{"formula": "ordered Cd0.5Zn0.5Te", "sg": "P3m1, trigonal", "xc": "PBEsol", "shear modulus (VRH average) [GPa]": 17.17, "Hill-averaged Young's modulus [GPa]": 45.62, "elastic stiffness constant C11 [GPa]": 66.84, "elastic stiffness constant C12 [GPa]": 33.45, "elastic stiffness constant C13 [GPa]": 28.16}
{"formula": "Si3CO8", "sg": "C2, monoclinic", "xc": "MACE-MPA-0 (machine-learned potential)", "shear modulus (VRH average) [GPa]": 48.33, "Hill-averaged Young's modulus [GPa]": 97.50}
{"formula": "NaBa4Bi3O", "sg": "I4/mcm, tetragonal", "xc": "MACE-MPA-0 (machine-learned potential)", "shear modulus (VRH average) [GPa]": 14.73, "Hill-averaged Young's modulus [GPa]": 36.73, "elastic stiffness constant C11 [GPa]": 40.75, "elastic stiffness constant C12 [GPa]": 10.01, "elastic stiffness constant C13 [GPa]": 17.95, "elastic stiffness constant C33 [GPa]": 47.07}
{"formula": "Mn3HgS3Se", "sg": "Pm, monoclinic", "xc": "PET-OMat-S+D3(BJ) (machine-learned potential)", "shear modulus (VRH average) [GPa]": 14.37, "Hill-averaged Young's modulus [GPa]": 39.76, "ν_H": 0.384, "longitudinal acoustic velocity (polycrystalline average) [km/s]": 3.967, "polycrystalline shear wave velocity [km/s]": 1.723, "elastic Debye temperature θ_D [K]": 203.2}
{"formula": "PbZnSeTe", "sg": "R3m", "xc": "rVV10", "shear modulus (VRH average) [GPa]": 9.64, "Hill-averaged Young's modulus [GPa]": 25.65, "elastic stiffness constant C11 [GPa]": 53.99, "elastic stiffness constant C12 [GPa]": 22.71, "elastic stiffness constant C13 [GPa]": 14.94}
{"formula": "Li4GeO4", "sg": "P-1, triclinic", "xc": "rigid-ion Morse (force field)", "shear modulus (VRH average) [GPa]": 33.05, "Hill-averaged Young's modulus [GPa]": 85.56, "ν_H": 0.294, "longitudinal acoustic velocity (polycrystalline average) [km/s]": 6.196, "polycrystalline shear wave velocity [km/s]": 3.345, "elastic Debye temperature θ_D [K]": 511.4}
{"formula": "diamond cubic Si", "sg": "Fd-3m", "xc": "PBEsol", "shear modulus (VRH average) [GPa]": 61.61, "Hill-averaged Young's modulus [GPa]": 151.6, "elastic stiffness constant C11 [GPa]": 156.4, "elastic stiffness constant C12 [GPa]": 62.37, "elastic stiffness constant C44 [GPa]": 73.83, "expt.": "shear modulus = 66.2 GPa, Young's modulus = 161 GPa (polycrystal, approximate value), C11 = 165.77 GPa (diamond structure, 298 K), C12 = 63.9 GPa (diamond, single crystal, pure), C44 = 80 GPa (cubic, single crystal, 298 K, adiabatic)"}
{"formula": "Zr3Si3N8", "sg": "P-6, hexagonal", "xc": "PET-OMat-S (machine-learned potential)", "shear modulus (VRH average) [GPa]": 36.28, "Hill-averaged Young's modulus [GPa]": 99.41, "elastic stiffness constant C11 [GPa]": 169.4, "elastic stiffness constant C12 [GPa]": 123.7, "elastic stiffness constant C13 [GPa]": 71.42, "elastic stiffness constant C33 [GPa]": 282.1}
{"formula": "LiDy4ReCd2", "sg": "R-3m, rhombohedral", "xc": "SevenNet-l3i5 (machine-learned potential)", "shear modulus (VRH average) [GPa]": 11.52, "Hill-averaged Young's modulus [GPa]": 32.11, "elastic stiffness constant C11 [GPa]": 71.25, "elastic stiffness constant C12 [GPa]": 58.13, "elastic stiffness constant C13 [GPa]": 26.44, "elastic stiffness constant C33 [GPa]": 90.91}
{"formula": "Na2YS2F", "sg": "Cmmm", "case": "on the lattice of Na2YSe2F", "xc": "SevenNet-0 (machine-learned potential)", "shear modulus (VRH average) [GPa]": 21.26, "Hill-averaged Young's modulus [GPa]": 54.17, "ν_H": 0.274, "longitudinal acoustic velocity (polycrystalline average) [km/s]": 5.241, "polycrystalline shear wave velocity [km/s]": 2.925, "elastic Debye temperature θ_D [K]": 334.8}
{"formula": "sphalerite ZnTe", "xc": "PBE", "shear modulus (VRH average) [GPa]": 22.19, "Hill-averaged Young's modulus [GPa]": 56.71, "elastic stiffness constant C11 [GPa]": 62.00, "elastic stiffness constant C12 [GPa]": 32.76, "elastic stiffness constant C44 [GPa]": 29.36, "expt.": "shear modulus = 23.5 GPa, Young's modulus = 61.1 GPa, C11 = 71.3 GPa (300 K), C12 = 40.7 GPa (cubic), C44 = 31.3 GPa (298 K)"}
{"formula": "cubic Laves phase YAl2", "xc": "MACE-MPA-0 (machine-learned potential)", "shear modulus (VRH average) [GPa]": 55.03, "Hill-averaged Young's modulus [GPa]": 131.0, "elastic stiffness constant C11 [GPa]": 150.3, "elastic stiffness constant C12 [GPa]": 30.73, "elastic stiffness constant C44 [GPa]": 52.07, "ν_H": 0.191, "expt.": "C11 = 171 GPa"}
{"formula": "YBr", "sg": "P-3m1, trigonal", "xc": "vdW-DF-cx", "remark": "doubtful: the cell is unstable against strain in DFT", "shear modulus (VRH average) [GPa]": 12.81, "Hill-averaged Young's modulus [GPa]": 33.33, "elastic stiffness constant C11 [GPa]": 63.42, "elastic stiffness constant C12 [GPa]": 30.46, "elastic stiffness constant C13 [GPa]": 9.69, "elastic stiffness constant C33 [GPa]": 39.89}
{"formula": "YSc3AlN5", "sg": "R3m, rhombohedral", "xc": "PET-OMat-S (machine-learned potential)", "shear modulus (VRH average) [GPa]": 125.2, "Hill-averaged Young's modulus [GPa]": 308.1, "elastic stiffness constant C11 [GPa]": 367.2, "elastic stiffness constant C12 [GPa]": 119.4, "elastic stiffness constant C13 [GPa]": 83.03, "elastic stiffness constant C33 [GPa]": 414.1}
{"formula": "Ni3Ag2Cu7", "sg": "P-4m2, tetragonal", "xc": "PET-OMat-S (machine-learned potential)", "shear modulus (VRH average) [GPa]": 47.21, "Hill-averaged Young's modulus [GPa]": 127.8, "elastic stiffness constant C11 [GPa]": 176.4, "elastic stiffness constant C12 [GPa]": 131.3, "elastic stiffness constant C13 [GPa]": 129.1, "elastic stiffness constant C33 [GPa]": 178.3}
{"formula": "Ag2BaMgP2O8", "sg": "P-3m1, trigonal", "xc": "SevenNet-0+D3(BJ) (machine-learned potential)", "shear modulus (VRH average) [GPa]": 33.59, "Hill-averaged Young's modulus [GPa]": 90.24, "elastic stiffness constant C11 [GPa]": 163.1, "elastic stiffness constant C12 [GPa]": 81.54, "elastic stiffness constant C13 [GPa]": 63.43, "elastic stiffness constant C33 [GPa]": 130.7}
{"formula": "CsRbSn2Cl6", "sg": "P4/mmm, tetragonal", "xc": "PET-OMAD-S+D3(BJ) (machine-learned potential)", "shear modulus (VRH average) [GPa]": 10.58, "Hill-averaged Young's modulus [GPa]": 27.97, "elastic stiffness constant C11 [GPa]": 64.11, "elastic stiffness constant C12 [GPa]": 6.96, "elastic stiffness constant C13 [GPa]": 7.34, "elastic stiffness constant C33 [GPa]": 64.51}
{"formula": "ordered HgS0.6Se0.4", "sg": "R3m, rhombohedral", "xc": "Stillinger-Weber (force field)", "shear modulus (VRH average) [GPa]": 21.81, "Hill-averaged Young's modulus [GPa]": 58.49, "elastic stiffness constant C11 [GPa]": 92.25, "elastic stiffness constant C12 [GPa]": 48.23, "elastic stiffness constant C13 [GPa]": 43.41, "elastic stiffness constant C33 [GPa]": 96.11}
{"formula": "Ge4SSeTe2", "sg": "P2/m", "xc": "PBE", "shear modulus (VRH average) [GPa]": 41.76, "Hill-averaged Young's modulus [GPa]": 99.57, "ν_H": 0.192, "longitudinal acoustic velocity (polycrystalline average) [km/s]": 4.410, "polycrystalline shear wave velocity [km/s]": 2.723}
{"formula": "ZrSiO4", "sg": "P-421m", "xc": "MACE-MPA-0 (machine-learned potential)", "shear modulus (VRH average) [GPa]": 121.7, "Hill-averaged Young's modulus [GPa]": 304.3, "elastic stiffness constant C11 [GPa]": 279.9, "elastic stiffness constant C12 [GPa]": 149.2, "elastic stiffness constant C13 [GPa]": 126.0, "elastic stiffness constant C33 [GPa]": 505.8, "expt.": "ZrSiO4 (phase not stated): shear modulus = 109 GPa (isotropic average); ZrSiO4 (zircon, I41/amd): Young's modulus = 165 GPa (ceramic, 298 K)"}
{"formula": "InAl2As3", "sg": "P3m1, trigonal", "xc": "PET-OMat-S (machine-learned potential)", "shear modulus (VRH average) [GPa]": 33.43, "Hill-averaged Young's modulus [GPa]": 84.46, "elastic stiffness constant C11 [GPa]": 108.8, "elastic stiffness constant C12 [GPa]": 36.92, "elastic stiffness constant C13 [GPa]": 30.57, "elastic stiffness constant C33 [GPa]": 121.2}
{"formula": "SnCSi14", "sg": "P-42m", "xc": "PET-OMat-S (machine-learned potential)", "shear modulus (VRH average) [GPa]": 56.84, "Hill-averaged Young's modulus [GPa]": 140.7, "elastic stiffness constant C11 [GPa]": 148.9, "elastic stiffness constant C12 [GPa]": 59.27, "elastic stiffness constant C13 [GPa]": 61.90, "elastic stiffness constant C33 [GPa]": 141.0}
{"formula": "Cu2GaAlO4", "sg": "P2/m, monoclinic", "xc": "SevenNet-l3i5+D3(BJ) (machine-learned potential)", "shear modulus (VRH average) [GPa]": 62.60, "Hill-averaged Young's modulus [GPa]": 166.6, "ν_H": 0.331, "longitudinal acoustic velocity (polycrystalline average) [km/s]": 6.590, "polycrystalline shear wave velocity [km/s]": 3.315, "elastic Debye temperature θ_D [K]": 505.6}
{"formula": "wurtzite AlP", "sg": "P63mc", "xc": "PBEsol", "shear modulus (VRH average) [GPa]": 43.96, "Hill-averaged Young's modulus [GPa]": 112.8, "energy relative to zinc blende [meV/atom]": 2.96, "ν_H": 0.283, "H_V (empirical estimate) [GPa]": 6.638, "expt.": "AlP (zincblende, F-43m): Vickers hardness = 9.4 GPa"}
{"formula": "TiNiSi4", "sg": "F222, orthorhombic", "xc": "SevenNet-l3i5 (machine-learned potential)", "remark": "doubtful: it relaxed to a cell whose proportions differ from the given one's by over 8%", "shear modulus (VRH average) [GPa]": 37.91, "Hill-averaged Young's modulus [GPa]": 103.9, "ν_H": 0.370, "longitudinal acoustic velocity (polycrystalline average) [km/s]": 6.326, "polycrystalline shear wave velocity [km/s]": 2.875, "elastic Debye temperature θ_D [K]": 408.2}
{"formula": "CoGa4", "sg": "Im-3m", "xc": "MACE-MPA-0 (machine-learned potential)", "shear modulus (VRH average) [GPa]": 47.10, "Hill-averaged Young's modulus [GPa]": 120.0, "elastic stiffness constant C11 [GPa]": 147.3, "elastic stiffness constant C12 [GPa]": 58.78, "elastic stiffness constant C44 [GPa]": 49.12, "maximum phonon frequency at Γ (simulation cell) [cm^-1]": 280.0}
{"formula": "rock salt CrN", "xc": "CHGNet 0.3.0 (machine-learned potential)", "remark": "not the ground state", "shear modulus (VRH average) [GPa]": 44.75, "Hill-averaged Young's modulus [GPa]": 123.0, "elastic stiffness constant C11 [GPa]": 264.9, "elastic stiffness constant C12 [GPa]": 111.4, "elastic stiffness constant C44 [GPa]": 30.70, "ν_H": 0.374, "expt.": "Young's modulus = 400 GPa (298 K); CrN (Fm-3m): C11 = 540 GPa (film, X-ray diffraction strain analysis of a polycrystalline coating), Poisson's ratio = 0.22 (film)"}
{"formula": "Hf5Zr2N7", "sg": "C2/m, monoclinic", "xc": "PET-OMAD-S (machine-learned potential)", "shear modulus (VRH average) [GPa]": 149.8, "Hill-averaged Young's modulus [GPa]": 376.8, "ν_H": 0.258, "longitudinal acoustic velocity (polycrystalline average) [km/s]": 6.156, "polycrystalline shear wave velocity [km/s]": 3.517, "elastic Debye temperature θ_D [K]": 515.6}
{"formula": "L12 TiPd3", "sg": "Pm-3m, cubic", "case": "on the lattice of TiZn3", "xc": "PBE", "shear modulus (VRH average) [GPa]": 89.18, "Hill-averaged Young's modulus [GPa]": 229.6, "elastic stiffness constant C11 [GPa]": 266.3, "elastic stiffness constant C12 [GPa]": 136.8, "elastic stiffness constant C44 [GPa]": 110.5, "unscreened plasma energy averaged over polarisation directions [eV]": 2.566}
{"formula": "ordered Mg0.5Zn0.5Cl2", "sg": "P2/m, monoclinic", "xc": "SevenNet-0+D3(BJ) (machine-learned potential)", "shear modulus (VRH average) [GPa]": 11.35, "Hill-averaged Young's modulus [GPa]": 28.98, "ν_H": 0.276}
{"formula": "Sc2GaAlO6", "sg": "R3", "xc": "SevenNet-0+D3(BJ) (machine-learned potential)", "shear modulus (VRH average) [GPa]": 89.60, "Hill-averaged Young's modulus [GPa]": 234.2, "elastic stiffness constant C11 [GPa]": 347.7, "elastic stiffness constant C12 [GPa]": 163.3, "elastic stiffness constant C13 [GPa]": 132.0, "elastic stiffness constant C33 [GPa]": 287.9}
{"formula": "Sn2Si7C", "sg": "P1", "xc": "PBEsol", "remark": "doubtful: it relaxed to a cell whose proportions differ from the given one's by over 8%", "shear modulus (VRH average) [GPa]": 51.25, "Hill-averaged Young's modulus [GPa]": 127.9, "ν_H": 0.248, "longitudinal acoustic velocity (polycrystalline average) [km/s]": 6.403, "polycrystalline shear wave velocity [km/s]": 3.708, "elastic Debye temperature θ_D [K]": 452.4}